Simulation summary

Within MACE-MPA-0 (machine-learned potential), Nb1 O4 Zr1 (space group P4̄m2) is found to have an elastic constant C11 of 314.8 GPa, an elastic constant C12 of 225.0 GPa, an elastic constant C13 of 83.52 GPa, an elastic constant C33 of 280.5 GPa and an elastic constant C44 of -35.85 GPa.

InGa3Al2N6 (space group Pm) (+1% uniaxial strain along [010]) was studied in r²SCAN, where its calculated smallest direct gap equals 1.920 eV.

A 2D slab of ordered Zn₀.₅Hg₀.₅Br₂ (+3.6% biaxial strain in its plane) was studied in PBE+D4, where its ionization energy equals 7.0 eV.

CuAu-ordered GaAlN2 (space group P-4m2) (-1% biaxial strain in the (001) plane) was studied in GGA-PBE, where its lowest optical phonon at the zone centre (negative if imaginary) equals 247.0 cm⁻¹.

Within GGA-PBE, Cr3 Mo1 O12 (space group R3̄) is found to have a density of 3.680 g/cm³, a mean distance to the nearest neighbour of 1.761 Å, a lattice constant a of 10.43 Å, a lattice constant c of 6.385 Å and a mean distance from the Cr site to its 6 nearest neighbours of 1.828 Å.

Measurements on unstrained SnTe (NaCl type, Fm-3m) find a band gap of 0.18 eV (300 K). cubic tin monotelluride (+2.25% biaxial strain in the (0001) plane) was studied in GGA-PBEsol, where its calculated band gap equals 0.0 eV.

Measurements on InP (F-43m) find a hole mass of 0.6 m_e (zincblende). zinc-blende indium(III) phosphide was studied in WC, where its hole mass (harmonic mean over directions) equals 0.071 m_e.

Al3 Co1 Cu1 Ni1 (space group P3m1) was studied in GGA-PBEsol, where its density of states within about 0.2 eV of the Fermi level equals 0.405 states/eV per atom, its Drude plasma energy (mean over directions) equals 4.913 eV, its Drude plasma energy (in the basal plane) equals 5.059 eV, its Drude plasma energy (along c) equals 4.606 eV, its resistivity times mean free path, ρλ (mean over directions) equals 11.87 10⁻¹⁶ Ω m² and its resistivity times mean free path, ρλ (in the basal plane) equals 11.21 10⁻¹⁶ Ω m².

In experiments on ScCoSi (Pnma), a = 6.401 Å (powder, Guinier X-ray diffraction, on the paper's own axes). Within GGA-PBEsol, ScCoSi (space group Pnma) (-1.5% uniaxial strain along [100]) is found to have a lattice constant a of 6.293 Å, a lattice constant b of 3.958 Å, a lattice constant c of 6.787 Å, a density of 5.186 g/cm³, a mean distance to the nearest neighbour of 2.422 Å and a shortest distance from Sc to its first shell of neighbours of 2.682 Å.

When AlRu (Pm-3m) is measured, the formation enthalpy is -120 kJ/mol, or -0.64 eV/atom. B2 AlRu (space group Pm-3m) was studied in GGA-PBEsol, where its formation energy equals -0.6 eV per atom.

S7 Te1 V2 W2 (space group P3m1) was studied in LDA, where its density of states within about 0.4 eV of the Fermi level equals 0.459 states/eV per atom, its spin polarisation near the Fermi level equals -8.75 % and its largest spin moment on one atom equals 0.438 μB.

A 2D slab of As1 Bi1 Se2 Te1 was studied in HSE (remark: doubtful), where its electron affinity equals 4.8 eV.

Within LDA, KNaH4N2 (space group Pm) (at 3 GPa) is found to have a lattice constant a of 4.054 Å, a lattice constant b of 3.368 Å, a lattice constant c of 5.564 Å, a density of 2.061 g/cm³ and a mean distance to the nearest neighbour of 1.393 Å.

Experimentally, SnO2 (tetragonal, P42/mnm) has a formation enthalpy of -581 kJ/mol, or -2.01 eV/atom (293 K). Within r2SCAN+rVV10, SnO₂ (stannic oxide) (space group P3₁21) (remark: doubtful: it includes the strain energy of another functional's geometry) is found to have a formation energy of -1.5 eV per atom.

In the lab, unstrained GaAs (F-43m) shows a volume of 22.59 Å³/atom (diffraction). cubic gallium(III) arsenide (-0.8% biaxial strain in the (001) plane) was studied in GFN1-xTB (tight binding), where its volume equals 24 Å³ per atom.

Al2 As5 B2 Ga1 (space group Imm2) (-3% uniaxial strain along [100]) was studied in r²SCAN, where its volume equals 19 Å³ per atom.

Within PBE+D3, ordered Sn₀.₅Si₀.₅O₂ (space group Cmmm) (-4.5% biaxial strain in the (100) plane, other dimensions held) is found to have a calculated band gap of 3.2 eV.

C2 Cr2 Ti1 V1 (space group P4mm) was studied in GGA-PBEsol, where its density equals 6.162 g/cm³, its mean distance to the nearest neighbour equals 1.952 Å, its lattice constant a equals 2.963 Å, its lattice constant c equals 6.963 Å and its mean distance from the V site to its 5 nearest neighbours equals 2.079 Å.

Within LDA, wurtzite cuprous iodide (-0.8% uniaxial strain along [0001]) is found to have an energy relative to the unstrained cell of 0.340 meV/atom and a uniaxial stress, positive in tension of -0.518 GPa.

Within LDA, In3 N8 Sc2 Y3 (space group Cm) is found to have a calculated smallest direct gap of 1.140 eV.

YNbO₄ (yttrium niobate) (space group P2₁) was studied in r²SCAN (remark: doubtful), where its mean distance to the nearest neighbour equals 2.015 Å and its shortest distance from O to its first shell of neighbours equals 1.907 Å.

Bi1 K2 Nb1 O6 (space group P4/mmm) was studied in LDA (remark: doubtful), where its density of states within about 0.2 eV of the Fermi level equals 0.198 states/eV per atom.

Within GGA-PBEsol, LuInGa2O6 (space group P-3m1) is found to have an elastic constant C44 of 99.55 GPa, a Poisson's ratio (Hill average) of 0.316, a longitudinal speed of sound in a polycrystal of 6.223 km/s, a transverse speed of sound in a polycrystal of 3.229 km/s and an elastic Debye temperature of 473.8 K.

Within LDA, C2 Cr1 Mo1 (space group R3̄m) is found to have a density of states within about 0.2 eV of the Fermi level of 0.732 states/eV per atom, a mean Fermi velocity of 3.068 10⁵ m/s, a spin polarisation near the Fermi level of 31.25 % and a largest spin moment on one atom of 1.440 μB.

Within GFN1-xTB (tight binding), Al1 Ga1 In2 N4 (space group P1) (P1 order with 67% unlike pairs) is found to have a volume of 15 Å³ per atom.

Within r²SCAN, ordered ReS₀.₅Te₁.₅ (space group P3̄m1) is found to have a calculated band gap of 0.0 eV.

Within GGA-PBEsol, a sheet of YLuCl6 is found to have a lowest optical phonon at the zone centre (negative if imaginary) of 54.40 cm⁻¹.

Within GGA-PBE, Al3 B1 N6 Y2 (space group Cm) is found to have a volume of 12 Å³ per atom.

Within revTPSS, γ-MoNi₃ (on the lattice of NbNi3) is found to have a density of states within about 0.2 eV of the Fermi level of 0.843 states/eV per atom.

MoRu (space group P-3m1) was studied in GGA-PBEsol, where its formation energy equals 0.2 eV per atom.

Within GGA-PBE, L12 Fe3Ni (space group Pm-3m) is found to have a magnetic moment of 2.1 μB per atom.

When unstrained Cu1 S3 Ta1 (Pnma) is measured, the band gap is 1.24 eV (photoluminescence). Within SCAN, Cu1 S3 Ta1 (space group Pnma) (+1.5% biaxial strain in the (001) plane) is found to have a calculated band gap of 0.7 eV.